fluorite-type SrCl2: theory against experiment

### Lattice thermal conductivity at 300 K
| source | value | notes |
|---|---|---|
| PET-OMat-S+D3(BJ) (machine-learned potential) | 2.746 W/(m K) | calculated |
| r²SCAN+rVV10 | 3.4 W/(m K) | calculated |
| PET-MAD-S 1.6+D3(BJ) (machine-learned potential) | 3.029 W/(m K) | calculated |
| PET-MAD-S 1.6 (machine-learned potential) | 2.627 W/(m K) | calculated |
| r2SCAN | 2.91 W/(m K) | calculated |
| PBEsol | 2.842 W/(m K) | calculated |
| PET-OMat-S (machine-learned potential) | 1.954 W/(m K) | calculated |
| PET-OMAD-S (machine-learned potential) | 2.528 W/(m K) | calculated |
| PET-OMAD-S+D3(BJ) (machine-learned potential) | 3.421 W/(m K) | calculated |
| expt. | 2.3 W/(m K) | thermal conductivity, 300 K |
| expt. | 2.11 W/(m K) | thermal conductivity, ceramic, 300 K, hot-pressed, impure, corrected for 3 vol% TiO2 opacifier |
| expt. | 2.2074 W/(m K) | thermal conductivity, ceramic, 299.01 K, 99% dense, hot pressed with 3 vol% TiO2, corrected for radiation and TiO2, radial heat flow |

### Density
| source | value | notes |
|---|---|---|
| r²SCAN+rVV10 | 3.14 g/cm³ | calculated |
| PBEsol | 3.185 g/cm³ | calculated |
| rev-vdW-DF2 | 3.12 g/cm³ | calculated |
| r²SCAN0 | 3.1 g/cm³ | calculated |
| r2SCAN | 3.08 g/cm³ | calculated |
| PBE | 3.013 g/cm³ | calculated |
| HSE06+D3 | 3.108 g/cm³ | calculated |
| r²SCAN+D3 | 3.13 g/cm³ | calculated |
| expt. | 3.05 g/cm³ | 288 to 298 K |
| expt. | 3.052 g/cm³ | fluorite, 300 K, X-ray density |

### C11
| source | value | notes |
|---|---|---|
| PET-OMAD-S+D3(BJ) (machine-learned potential) | 78.83 GPa | calculated |
| B3LYP | 67.6 GPa | calculated |
| LDA | 81.9 GPa | calculated |
| revPBE+D3 | 68.6 GPa | calculated |
| r²SCAN0 | 75.5 GPa | calculated |
| HSE06 | 70.6 GPa | calculated |
| MS2 | 75 GPa | calculated |
| PBE | 66.87 GPa | calculated |
| PBE0 | 70.9 GPa | calculated |
| r2SCAN | 74.05 GPa | calculated |
| BEEF-vdW | 64.4 GPa | calculated |
| PBE+D3 | 71.4 GPa | calculated |
| PBEsol | 72.92 GPa | calculated |
| PET-MAD-S 1.6 (machine-learned potential) | 74.93 GPa | calculated |
| expt. | 70.2 GPa | - |
| expt. | 68 GPa | fluorite, single crystal, 300 K, ultrasonic |

### C44
| source | value | notes |
|---|---|---|
| PET-MAD-S 1.6 (machine-learned potential) | 9.76 GPa | calculated |
| vdW-DF-cx | 9.8 GPa | calculated |
| r²SCAN+D3 | 10.4 GPa | calculated |
| r²SCANh | 10 GPa | calculated |
| HSE06 | 9.3 GPa | calculated |
| rev-vdW-DF2 | 9.4 GPa | calculated |
| SevenNet-0 (machine-learned potential) | 10.85 GPa | calculated |
| BLYP | 7.3 GPa | calculated |
| r²SCAN0 | 10.3 GPa | calculated |
| r2SCAN | 9.91 GPa | calculated |
| PBE | 8.44 GPa | calculated |
| revTPSS | 10 GPa | calculated |
| LDA | 11.65 GPa | calculated |
| PBEsol | 10.16 GPa | calculated |
| expt. | 9.45 GPa | fluorite, single crystal, 300 K, ultrasonic |
| expt. | 9.72 GPa | - |

### Bulk modulus
| source | value | notes |
|---|---|---|
| PET-MAD, Reuss's bound at 300 K, on a structure that the potential relaxed and DFT didn't | 35.3 GPa | calculated |
| HSE06 | 35.6 GPa | calculated |
| vdW-DF2 | 35.4 GPa | calculated |
| MS2 | 38.3 GPa | calculated |
| HSE06+D3 | 39.6 GPa | calculated |
| revPBE | 29.3 GPa | calculated |
| MACE-MPA-0 (machine-learned potential) | 37.11 GPa | calculated |
| HSEsol | 39.1 GPa | calculated |
| LDA | 44.23 GPa | calculated |
| r2SCAN | 37.93 GPa | calculated |
| PBE0 | 35.8 GPa | calculated |
| PBEsol | 38.2 GPa | calculated |
| PBE | 33.7 GPa | calculated |
| vdW-DF-cx | 37.3 GPa | calculated |
| expt. | 34.3 GPa | 195 K, from ultrasonic pulse-echo elastic constants |
| expt. | 36.81 GPa | fluorite, 298 K, adiabatic, from single-crystal constants, Brillouin scattering elastic constants |

### Transverse speed of sound
| source | value | notes |
|---|---|---|
| PBEsol | 2.169 km/s | calculated |
| PW91 | 2.15 km/s | calculated |
| PET-OMAD-S+D3(BJ) (machine-learned potential) | 2.214 km/s | calculated |
| r2SCAN | 2.219 km/s | calculated |
| MACE-MPA-0 (machine-learned potential) | 2.111 km/s | calculated |
| PBE | 2.094 km/s | calculated |
| r²SCAN+rVV10 | 2.24 km/s | calculated |
| revPBE+D3 | 2.204 km/s | calculated |
| LDA | 2.232 km/s | calculated |
| PET-OMAD-S (machine-learned potential) | 2.131 km/s | calculated |
| SevenNet-0 (machine-learned potential) | 2.258 km/s | calculated |
| PBE+D3(BJ) | 2.149 km/s | calculated |
| PET-MAD-S 1.6 (machine-learned potential) | 2.199 km/s | calculated |
| expt. | 2.25 km/s | 195 K, orientational average |
| expt. | 2.168 km/s | fluorite, 300 K, isotropic Hill average from single-crystal constants, pulse ultrasonic elastic constants |
| expt. | 2.173 km/s | fluorite, single crystal, 298 K, isotropic Hill average from single-crystal elastic constants, Brillouin scattering |
| expt. | 2.116 km/s | fluorite |